Simulation summary

Ir$_{4}$Nb$_{3}$HfCa$_{2}$ (C222, orthorhombic), at 4 GPa | r²SCAN | a-axis lattice constant: 6.264 Å | b lattice parameter: 10.39 Å | c: 6.266 Å | ρ: 10.63 g/cc | mean nearest-neighbour distance: 2.714 Å | shortest center-to-vertex distance in the Hf coordination polyhedron: 2.627 Å
ordered VMoSe$_{1.5}$Te$_{2.5}$ (Cm, monoclinic), at 8 GPa | r2SCAN+rVV10 | a-axis lattice constant: 25.72 Å | b lattice parameter: 3.370 Å | c: 5.866 Å | ρ: 7.839 g/cc | mean nearest-neighbour distance: 2.530 Å | average nearest-neighbor distance at the 6-coordinate V site: 2.572 Å
Co$_{2}$TiSi$_{6}$ (P-3m1, trigonal), (11-20) plane strained biaxially by -1% | r²SCAN | a-axis lattice constant: 3.627 Å | c: 10.72 Å | ρ: 4.501 g/cc | mean nearest-neighbour distance: 2.294 Å | shortest center-to-vertex distance in the Ti coordination polyhedron: 2.597 Å | distance from titanium to the furthest atom in its first coordination sphere: 2.839 Å
Pd$_{5}$VTe (P4/mmm, tetragonal), -1.5% strain applied along the [001] axis | PBEsol | a-axis lattice constant: 3.904 Å | c: 7.509 Å | ρ: 10.31 g/cc | mean nearest-neighbour distance: 2.707 Å | shortest center-to-vertex distance in the V coordination polyhedron: 2.712 Å | distance from vanadium to the furthest atom in its first coordination sphere: 2.760 Å
Nb$_{3}$V$_{3}$Ge$_{2}$Si (P-62m, hexagonal), treated as non-magnetic | r²SCAN | a-axis lattice constant: 6.794 Å | c: 3.395 Å | ρ: 7.400 g/cc | mean nearest-neighbour distance: 2.541 Å
C$_{10}$H$_{8}$Br$_{2}$Cl$_{2}$N$_{2}$Pt (P-1, triclinic), at 4 GPa | r2SCAN+D3(BJ) | a-axis lattice constant: 3.548 Å | b lattice parameter: 8.073 Å | c: 9.839 Å | ρ: 3.542 g/cc | mean nearest-neighbour distance: 1.322 Å | shortest center-to-vertex distance in the C coordination polyhedron: 1.078 Å
Hf3Te2 (I4/mmm), -1.2% biaxial strain in the (001) plane | r2SCAN+D3(BJ) | a-axis lattice constant: 3.634 Å | c: 18.32 Å | ρ: 10.85 g/cc | mean nearest-neighbour distance: 2.923 Å | shortest center-to-vertex distance in the Te coordination polyhedron: 2.890 Å | distance from tellurium to the furthest atom in its first coordination sphere: 3.054 Å; vs measured: unstrained Hf3Te2 (I4/mmm): a = 3.684, c = 17.901 Å (cell quoted from ICSD entry 75936)
BaPtO3 (Cmcm) | r²SCAN | a-axis lattice constant: 3.276 Å | b lattice parameter: 10.81 Å | c: 7.774 Å | ρ: 9.172 g/cc | mean nearest-neighbour distance: 2.177 Å
Cd$_{5}$FeY (P4/mmm, tetragonal), (110) plane strained biaxially by -0.8% | PBEsol (remark: not the ground state) | a-axis lattice constant: 4.630 Å | c: 6.951 Å | ρ: 7.879 g/cc | mean nearest-neighbour distance: 2.822 Å | shortest center-to-vertex distance in the Cd coordination polyhedron: 2.710 Å | distance from cadmium to the furthest atom in its first coordination sphere: 3.301 Å
Cu$_{5}$Ni$_{2}$Al (C2/m, monoclinic), at 20 GPa | r²SCAN | a-axis lattice constant: 7.859 Å | b lattice parameter: 3.432 Å | c: 6.859 Å | ρ: 9.223 g/cc | mean nearest-neighbour distance: 2.415 Å | shortest center-to-vertex distance in the Al coordination polyhedron: 2.411 Å
Ga7P4Sb3 (R3m) | r²SCAN | a-axis lattice constant: 4.063 Å | c: 69.85 Å | ρ: 4.875 g/cc | mean nearest-neighbour distance: 2.429 Å
ordered Hf$_{0.25}$Zr$_{0.25}$Ti$_{0.5}$Si$_{2}$ (Pm, monoclinic), (100) plane strained biaxially by -1.6% | r²SCAN | a-axis lattice constant: 7.286 Å | b lattice parameter: 3.551 Å | c: 7.206 Å | ρ: 5.421 g/cc | mean nearest-neighbour distance: 2.510 Å | shortest center-to-vertex distance in the Zr coordination polyhedron: 2.673 Å